Computed values

compound, space group, case, functional, remark, result, experiment
hexagonal Ca2NI, #194, +3% (10-10) biaxial strain, PBEsol, -, theoretical E_g 2.13 eV, -
beta-Ti3Au, Pm-3n, -, vdW-DF-C09, -, ΔH_f -0.39 eV per atom, -
tetragonal K2AsF5, #107, -, PBEsol, without LO-TO splitting, ω_max(Γ) 612 cm^-1, -
cubic intermetallic ZrCo4Cu, #216, -, r²SCAN, doubtful, mean atomic volume 12.7 Å³/atom, -
orthorhombic strontium platinum oxide (Sr2PtO4), #65, -, r²SCAN, without LO-TO splitting, ω_max(Γ) 531 cm^-1, -
monoclinic In2B2PSbAs2, #6, -, HSE06, doubtful: it relaxed to a cell whose proportions differ from the given one's by over 8%, mean atomic volume 20.8 Å³/atom, -
orthorhombic Mg2ZnSSe2, #44, -, HISS+SOC, -, mean atomic volume 23.8 Å³/atom, -
tetragonal SiGe5, #115, -, GFN1-xTB (tight binding), -, mean atomic volume 23.9 Å³/atom, -
RbK2P, Fm-3m, -, LDA, -, theoretical E_g 0.73 eV, -
rhombohedral magnesium zinc oxide (MgZn4O5), #160, -, r²SCAN, -, lattice parameter along the a axis 3.223 angstrom; lattice constant c 39.36 angstrom; D_calc 5.147 g/cm^3; ⟨d_NN⟩ 1.969 angstrom, -
tetragonal magnesium bismuth oxide (MgBi2O6), #136, -, CAM-B3LYP, -, theoretical E_g 4.01 eV, "band gap 1.66 eV (trirutile, powder, UV-Vis diffuse reflectance)"
Be2SeTe, I-42d, -, PBEsol, -, mean atomic volume 19.3 Å³/atom, -
Sc2Mn2Al, Immm, -, MACE-MPA-0 (machine-learned potential), -, mean atomic volume 16.8 Å³/atom, -
trigonal In2Ga2N3As, #156, -, LDA, -, mean atomic volume 15.7 Å³/atom, -
cubic RhPSe, #198, under 10 GPa, HSE06, without LO-TO splitting, ω_max(Γ) 437 cm^-1, -
ScAuS2, R-3m, -, AM05, -, directionally averaged hole effective mass (harmonic mean) 0.392 m_0, -